Simulation summary

| Crystal | Space group | Case | Method | Remark | Result | experimental value |
|---|---|---|---|---|---|---|
| Ga2Te5 (digallium pentatelluride) | C2/m, no. 12 | neutral point defect Te_Ga, supercell of 35 atoms | DFT (LDA) | - | calculated widest gap in the density of states around EF 0.364 eV; calculated E_gap (HOMO-LUMO) 0.000 eV | Ga2Te5 (I4/m): smallest direct gap 1.36 eV (film, optical absorption corrected for scattering) |
| MgTi2Ir2 | - | (101)-oriented film, around 11 Å in thickness, indices relative to the ordered structure's axes, outermost Ir exchanged for Rh | DFT (PBEsol) | - | work function φ 3.77 eV | - |
| MnPt3O8 | R-3m, no. 166 | 2D slab, 1L nanosheet | rVV10 | not the ground state | calculated E_gap 0.97 eV | - |
| VSiO3(001) | C2/c, no. 15 | 9.9-Å-thick slab | hybrid DFT (HSE06) | not the ground state | net magnetic moment μ 0.50 μB/atom | - |
| PtTiNb2S8 | P3m1, no. 156 | - | GFN1-xTB (tight binding) | - | density of electronic states g(E) within roughly 0.4 eV on either side of the Fermi level 0.833 states/eV per atom | - |
| V3PN(110) | Cmcm, no. 63 | 8.8-Å-thick slab | hybrid DFT (HSE06) | - | work function φ 3.82 eV | - |
| Pt2NiAl3 | R3m | - | hybrid DFT (HSE06) | - | E_f -0.72 eV per atom | - |
| RuCo3Ni3Zn | Fmm2, no. 42 | - | MACE-MPA-0 (machine-learned potential) | - | speed of sound (shear waves, polycrystal) 3.199 km/s; Debye temperature from elastic constants 468.0 K | - |
| Hf8B3C5 | I4/mmm, no. 139 | - | DFT (PBEsol) | - | E_f -0.79 eV per atom | - |
| Y5InTe4 | - | (001)-oriented film, around 9 Å in thickness, indices relative to the ordered structure's axes, outermost In exchanged for Tl | DFT (LDA) | - | density of electronic states g(E) within roughly 0.2 eV on either side of the Fermi level 0.445 states/eV per atom | - |
| MgCd5ZnTe7 | R3m, no. 160 | - | PBE0 | - | calculated widest gap in the density of states around EF 2.305 eV; calculated E_gap (HOMO-LUMO) 2.305 eV | - |
| Ca3La4(101) | I4/mmm, no. 139 | 3.7-Å-thick slab | r²SCAN+D3(BJ)+SOC | doubtful: the cells may differ in a second way, such as a distortion that only some of them made, so their differences needn't come from the stated change | work function φ 2.85 eV | - |